First-principles data

magnesium orthogermanate (Imma, no. 74); r2SCAN; shear modulus 84 GPa; Young's modulus E 214 GPa [experiment: Mg2GeO4 (spinel, Fd-3m): shear modulus = 110 GPa (single crystal, 298 K)]
wurtzite-stannite copper zinc silicon sulfide; r2SCAN; shear modulus 38 GPa; Young's modulus E 101 GPa
La3InTe2 (Immm, no. 71); r2SCAN; shear modulus 26 GPa; Young's modulus E 67 GPa
Hf4N (C2/m, no. 12); r2SCAN; shear modulus 91 GPa; Young's modulus E 225 GPa
Ca3AlAs3 (Pnma, no. 62); r2SCAN+rVV10; shear modulus 34 GPa; Young's modulus E 85 GPa
Rb2Mn3S4 (Ibam, no. 72); r2SCAN+rVV10; shear modulus 19 GPa; Young's modulus E 47 GPa
Sc5HfC4 (C2/m, no. 12); r2SCAN; shear modulus 88 GPa; Young's modulus E 212 GPa
Pd3Pb2As (Cmc21, no. 36); r2SCAN; shear modulus 32 GPa; Young's modulus E 86 GPa
Co2ZnSi (P4/mmm, no. 123); PBEsol; shear modulus 94 GPa; Young's modulus E 246 GPa
rhombohedral Sb2Te3 (R-3m); r2SCAN+rVV10; shear modulus 20 GPa; Young's modulus E 50 GPa [experiment: shear modulus = 18 GPa (polycrystal, 300 K, resonant ultrasound), Young's modulus = 45 GPa (polycrystal, 300 K, resonant ultrasound)]
MgPdIn3 (C2/m, no. 12); r2SCAN+rVV10; shear modulus 20 GPa; Young's modulus E 54 GPa
Zr5Ga2C3 (R-3m, no. 166); PBEsol; shear modulus 102 GPa; Young's modulus E 250 GPa
NbIr3 (Pm-3m, no. 221); r2SCAN; shear modulus 223 GPa; Young's modulus E 548 GPa
barium cuprate (Cmcm, no. 63); r2SCAN; shear modulus 32 GPa; Young's modulus E 85 GPa
MoZnAl2 (I4/mmm); r2SCAN; shear modulus 114 GPa; Young's modulus E 274 GPa
Ba2Mg16Ga (R3m); r2SCAN; shear modulus 24 GPa; Young's modulus E 59 GPa
CsDyS2 (P63/mmc, no. 194); r2SCAN+rVV10; shear modulus 29 GPa; Young's modulus E 72 GPa
gallium(II) selenide (Pnnm, no. 58); r2SCAN; shear modulus 15 GPa; Young's modulus E 41 GPa
Ba2Ce2O5 (Pbam); r2SCAN; shear modulus 30 GPa; Young's modulus E 80 GPa
NiRh2 (Immm); r2SCAN; shear modulus 114 GPa; Young's modulus E 295 GPa
orthorhombic Y2TiO5 (Pnma); r2SCAN+rVV10; shear modulus 72 GPa; Young's modulus E 187 GPa
LaZn3In (Cmme, no. 67); r2SCAN+rVV10; shear modulus 43 GPa; Young's modulus E 108 GPa
Bi4Ir6O19 (I23, no. 197); r2SCAN; shear modulus 51 GPa; Young's modulus E 134 GPa
Gd2AgSi3 (Fddd, no. 70); r2SCAN+rVV10; shear modulus 65 GPa; Young's modulus E 160 GPa
Mg8Al15RuO32 (R-3m, no. 166); r2SCAN; shear modulus 103 GPa; Young's modulus E 264 GPa
PbBi2Po2S2 (R-3m, no. 166); r2SCAN+rVV10; shear modulus 21 GPa; Young's modulus E 52 GPa
Ag2HgSnTe2Se2 (C2, no. 5); r2SCAN+rVV10; shear modulus 12 GPa; Young's modulus E 33 GPa
Zr4CN3 (R-3m, no. 166); r2SCAN+rVV10; shear modulus 170 GPa; Young's modulus E 417 GPa
MnPd5S (P4/mmm, no. 123); r2SCAN+rVV10; shear modulus 53 GPa; Young's modulus E 145 GPa
CaSc2S4 (Pnma, no. 62); r2SCAN; shear modulus 41 GPa; Young's modulus E 104 GPa
AgSbS (Pnma, no. 62); r2SCAN; shear modulus 12 GPa; Young's modulus E 33 GPa
Bi7Ge8NbTe20 (Cm, no. 8); r2SCAN+rVV10; shear modulus 17 GPa; Young's modulus E 44 GPa